Simulation summary

Crystal  Symmetry  System  Functional  Remark  Result  observed
Fe3Ni3O8  Imm2, #44  -1.6% [001] uniaxial strain  DFT (PBEsol)  doubtful  magnetization M 0.43 μB per atom  -
DyFe4Al8  I4/mmm, #139  -  DFT (PBE)  -  unit-cell parameter a 8.697 Å; unit-cell parameter c 5.020 Å  -
SbBr3  R-3, #148  -  PBE+D3(BJ)  -  minimum optical phonon frequency ω_min at the Γ point (imaginary modes negative) 39.07 cm-1; orientationally averaged electronic relative permittivity εr,∞ 5.332; directionally averaged long-wavelength refractive index 2.309; double refraction (ne − no) -0.307  SbBr3 (orthorhombic): refractive index = 1.74 (at 589 nm, 298 K); SbBr3 (phase not stated): size of the birefringence = 0.05 (at 589 nm)
GaBNP  P3m1, #156  in the unit cell of InBNP  DFT (PBEsol)  -  elastic stiffness coefficient c44 73.25 GPa; polycrystalline Poisson's ratio ν (Hill average) 0.055; polycrystalline longitudinal elastic wave velocity vl 7.180 km s⁻¹; polycrystalline transverse sound velocity 4.926 km s⁻¹; Debye temperature from elastic constants 667.3 K  -
PdTaNbS6  -  two-dimensional structure  DFT (LDA)  -  unit-cell parameter a 3.201 Å; unit cell dimension b 17.81 Å; average nearest-neighbor distance 2.374 Å; thickness between the outermost atoms 3.646 Å  -
InS  P-6m2  -  DFT (LDA)  without LO-TO splitting  highest phonon wavenumber at q = 0 (without LO–TO splitting) 299 cm-1  InS (Pnnm): highest zone-centre phonon = 317.6 cm⁻¹ (single crystal, 300 K, Raman scattering)
RbLiCu2Te2  P-3m1, #164  -  DFT (PBE)  -  volume per atom 24.9 Å³ per atom  -
AgAlO2  Pna2_1, #33  (010) biaxial strain, ε = +2.4%  HSE06@PBE  -  calculated Eg 2.39 eV  unstrained AgAlO2 (Pna21): band gap = 2.95 eV (powder)
CdZnSSe  P3m1  -  DFT (LDA)  -  minimum optical phonon frequency ω_min at the Γ point (imaginary modes negative) 45.25 cm-1  -
CsLiSnN2  P-4m2  -  hybrid DFT (HSE06)  -  calculated lowest direct bandgap 1.854 eV  -
BaZrO2Cl2  P4mm, #99  under 4 GPa  HSE06@PBE  -  calculated Eg 3.86 eV  -
Mo2STe3  P3m1, #156  (0001) biaxial strain, ε = +2%  rev-vdW-DF2  -  volume per atom 23.9 Å³ per atom  -